DFT results

Compound; Space group; Case; Method; Result; experimental value
Ge2Sb2Te5; Cm, #8; Al-on-Ge substitution (site 2 of 2), 1 in 8; DFT (PBEsol); computed HOMO-LUMO energy gap ΔEHL 0.000 eV; -
IrAl3(111) slab; Pm-3m, #221; 8.9 Å film; DFT (PBEsol); "⟨dNN⟩ 2.647 angstrom; height difference between the highest and lowest nuclei in the film 6.843 angstrom; shortest nearest-neighbor distance 2.610 angstrom"; -
ZrOs2; P6_3/mmc, #194; -; r2SCAN meta-GGA; DOS within ~0.4 eV of EF 0.866 states/eV per atom; -
α-GeSe; -; freestanding sheet, 3 layers; rev-vdW-DF2; conduction band minimum below the vacuum level 3.82 eV; GeSe (Pnma): electron affinity = 4.27 eV (ionisation energy less the band gap)